Compound; Space group; System; Theory; Remark; Result; lab value
Cu₄Hg; I4/m, tetragonal; -; WC; without LO-TO splitting; highest zone-center phonon frequency 218 cm⁻¹; -
ZnPt₂ScLa; I4̄m2, tetragonal; under biaxial strain of +3% in the (001) plane, other dimensions fixed; DFT (r2SCAN); -; "density of states within about 0.2 eV of the Fermi level 0.725 states/eV per atom; energy relative to the unstrained cell 24.64 meV/atom; mean in-plane stress, positive in tension 5.866 GPa"; -
Z phase (CrNbN); -; uniaxially strained by -2% along [001]; DFT (PBEsol); without LO-TO splitting; highest zone-center phonon frequency 628 cm⁻¹; -
GaCuSr; P6₃/mmc, hexagonal; -; DFT (r2SCAN); -; resistivity times mean free path, ρλ (along c) 12.07 10⁻¹⁶ Ω m²; -
karrooite (Ti₂MgO₅); -; -; DFT (r2SCAN); -; volume 11 Å³ per atom; volume 11.37 Å³/atom (diffraction)
La₂MgBaO₅; Immm, orthorhombic; -; DFT (r2SCAN); without LO-TO splitting; highest zone-center phonon frequency 698 cm⁻¹; -
CdB2O4; Cccm; -; DFT (r2SCAN); -; formation energy -2.1 eV per atom; -
RuLuLiH₆; F4̄3m, cubic; -; DFT (r2SCAN); -; "lowest optical phonon at the zone centre (negative if imaginary) 158.9 cm⁻¹; mean electronic relative permittivity 5.234; long-wavelength refractive index (mean over directions) 2.288; birefringence (extraordinary less ordinary index) 0.000"; -